1. ordered Si0.75Ge0.25TeI (space group P1, no. 1): BEEF-vdW cell volume per atom 41.2 Å³/atom
2. ordered ZrS0.5Se0.5Te (space group P3m1, no. 156), at 0.5 GPa: rVV10 cell volume per atom 27.6 Å³/atom
3. Al3BN4 (space group P-43m, no. 215), at 1.5 GPa: PBEsol cell volume per atom 9.2 Å³/atom
4. CsNdO2 (space group R-3m, no. 166), at 4 GPa: SevenNet-0+D3(BJ) (machine-learned potential) cell volume per atom 19.1 Å³/atom [measured: CsNdO2 (P63/mmc) at ambient pressure: volume 20.03 Å³/atom (diffraction)]
5. PdAgO2 (space group P2/m): r2SCAN cell volume per atom 13.2 Å³/atom
6. SrMn2C2 (space group I4/mmm, no. 139): PBEsol (remark: doubtful: it relaxed to a cell whose proportions differ from the given one's by over 8%) cell volume per atom 13.1 Å³/atom
7. CdSiF6 (space group Fm-3m, no. 225), at 16 GPa: WC cell volume per atom 13.2 Å³/atom
8. Au3In2GaO6 (space group C2/m, no. 12): PBEsol cell volume per atom 13.7 Å³/atom
9. Ba4SbI2Cl3 (space group Cm, no. 8): HSE06 cell volume per atom 44.6 Å³/atom
10. perovskite SrFeO3, +4.5% uniaxial strain along [001]: LDA+U cell volume per atom 11.1 Å³/atom
11. TiSn (space group P63/mmc): SOGGA (remark: doubtful: it relaxed to a cell whose proportions differ from the given one's by over 8%) cell volume per atom 21.1 Å³/atom
12. antiperovskite Mg3NBi, at 10 GPa: GAM cell volume per atom 16.0 Å³/atom
13. K2TiRuO6 (space group Amm2, no. 38): PBEsol cell volume per atom 14.1 Å³/atom
14. ordered In0.75Ga0.25P0.25As0.75 (space group P3m1, no. 156): r2SCAN cell volume per atom 26.4 Å³/atom
15. WH (space group P63/mmc, no. 194), -1.5% biaxial strain in the (0001) plane: LDA cell volume per atom 8.4 Å³/atom
16. Zn3Be3Se5Te (space group P3m1, no. 156): r2SCAN+SOC cell volume per atom 20.9 Å³/atom